Calculated properties

Task: estimate the DFT-r2SCAN result for Ca4N2Cl in R-3m.
Answer: net magnetic moment 0.0 μB per atom

Q: What does r2SCAN+rVV10 give for tetragonal Hg3Zn3Se4S2 in P-42_1m, No. 113?
A: The density is 6.77 g/cm³, the energy above competing phases is 45 meV/atom and the cohesive energy is 2.56 eV/atom.

Q: What does r2SCAN+rVV10 give for a (101)-oriented triclinic thallous tungstate surface in P-1, No. 2?
A: The surface energy is 0.3 J/m².

Task: estimate the DFT-r2SCAN result for orthorhombic CrMn4Si2 in Ibam, No. 72.
Answer: volume 13 Å³ per atom

Task: estimate the DFT-r2SCAN result for W7OsC8 in P-6m2.
Answer: formation energy -0.1 eV per atom

Q: What does DFT-r2SCAN give for the (11-20) surface of V5Mn4Fe in R-3m?
A: The work function is 4.5 eV.

Q: What does r2SCAN+rVV10 give for tetragonal Ho3PON4 in I4/mcm, No. 140?
A: The volume is 12 Å³ per atom.

Q: What does r2SCAN+rVV10 give for cubic Ag3AuTe2 in I4_132, No. 214?
A: The bulk modulus is 53 GPa.
Experimentally, it has a bulk modulus of 52 GPa (cubic petzite, powder, high-pressure XRD).

Q: What does r2SCAN+U give for Magnéli phase Ti6O11 in P-1 (remark: the crystal is unstable)?
A: The energy to give off O2 is 7.78 eV per molecule.

Task: estimate the r2SCAN+U+rVV10 result for monoclinic Ca5CuO6 in C2/m, No. 12.
Answer: largest atomic moment 0.68 μB, magnetisation 0.00 T and lead of parallel spins over the best other order -1 meV per magnetic atom

Task: estimate the a learned potential, on slabs that it relaxed and DFT didn't result for hexagonal Ca3AuAl3Ge2 in P-62m, No. 189 (face: (0 0 1)).
Answer: mean surface energy of the equilibrium shape, from slabs that a learned potential relaxed and DFT didn't 1.17 J/m², share of the equilibrium shape on its main form of face, from slabs that a learned potential relaxed and DFT didn't 31 %, flatness of the equilibrium shape, from slabs that a learned potential relaxed and DFT didn't 1, elongation of the equilibrium shape, from slabs that a learned potential relaxed and DFT didn't 1.11, sphericity of the equilibrium shape, from slabs that a learned potential relaxed and DFT didn't 0.97 and share of the equilibrium shape on {001}, from slabs that a learned potential relaxed and DFT didn't 0.00 %

Task: estimate the DFT-r2SCAN result for Cu2MgSiSe2S2 in C2.
Answer: volume 20 Å³ per atom